{"compound": "AlIn2Cu3O6", "space_group": "No. 12", "system": "at 6 GPa", "method": "GGA-PBE", "volume change [%]": -4.298}
{"compound": "SnCu3Ni3Li", "space_group": "No. 38", "method": "MS2", "N(E) within ~0.2 eV of EF [states/eV per atom]": 0.505}
{"compound": "Sc4InN5", "space_group": "R-3m", "method": "GGA-PBEsol", "hole eff. mass (directional harmonic avg.) [m_e]": 0.383}
{"compound": "MnTe", "space_group": "No. 194", "method": "SevenNet-l3i5 (machine-learned potential)", "remark": "doubtful: it relaxed to a cell whose proportions differ from the given one's by over 8%", "cell volume per atom [Å³ per atom]": 22.8, "experiment": "MnTe (Fm-3m): volume = 26.73 Å³/atom (diffraction)"}
{"compound": "RuSnBa2O6", "space_group": "No. 12", "method": "MACE-MPA-0 (machine-learned potential)", "cell volume per atom [Å³ per atom]": 14.6}
{"compound": "Ga3AlAs3Sb", "space_group": "Cm", "system": "-0.8% uniaxial strain along [001]", "method": "GGA-PBEsol", "cell volume per atom [Å³ per atom]": 24.1}
{"compound": "TiCaO3", "space_group": "No. 99", "method": "GW (G₀W₀@PBE)", "calculated smallest direct gap [eV]": 4.715, "experiment": "TiCaO3 (orthorhombic perovskite, Pnma): smallest direct gap = 3.5 eV (Gamma-Gamma, approximate)"}
{"compound": "CoNiGeSi", "space_group": "P21", "system": "+1% biaxial strain in the (001) plane", "method": "GGA-PBEsol", "longest Co bond length in the first coordination shell [Å]": 2.827, "εzz (z normal to the (001) plane) [%]": -0.995}
{"compound": "PbSiSb2", "space_group": "R3m", "method": "r2SCAN+rVV10", "formation energy [eV/atom]": 0.23}
{"compound": "CuCsO2", "space_group": "No. 63", "system": "+0.75% biaxial strain in the (001) plane", "method": "GGA-PBEsol", "longest O bond length in the first coordination shell [Å]": 1.827, "εzz (z normal to the (001) plane) [%]": -0.179}
{"compound": "LaBrCl2", "space_group": "No. 6", "system": "+3% uniaxial strain along [100]", "method": "PBE0@PBE", "calculated band gap [eV]": 6.84}
{"compound": "B4AlNSb4", "space_group": "R3m", "method": "SevenNet-0 (machine-learned potential)", "C44 [GPa]": 29.11, "Poisson's ratio νH in the Hill approximation": 0.334, "longitudinal sound speed in the polycrystalline material [km s⁻¹]": 4.795, "transverse sound velocity vt of the polycrystalline aggregate [km s⁻¹]": 2.395, "θD^el [K]": 311.5}
{"compound": "BeNaCsF4", "space_group": "No. 173", "method": "r²SCAN", "average electron effective mass [m_e]": 0.58}
{"compound": "Na2MoCl3Br3", "space_group": "R3m", "method": "GGA-PBE", "cell volume per atom [Å³ per atom]": 30.7}
{"compound": "SnGe4Si7", "space_group": "Cm", "method": "PET-MAD-S 1.6 (machine-learned potential)", "formation energy [eV/atom]": 0.04}
{"compound": "1T-TiTe2", "space_group": "No. 164", "method": "DFT-LDA", "ρλ figure of merit for c-axis transport [10⁻¹⁶ Ω m²]": 40.05}